Simulation summary

formula, symmetry, method, remark, highest zone-center phonon frequency [cm⁻¹], experiment
2H-TaS₂, No. 194, vdW-DF-C09, without LO-TO splitting, 400, "highest zone-centre phonon = 400 cm⁻¹ (2H, Raman spectroscopy)"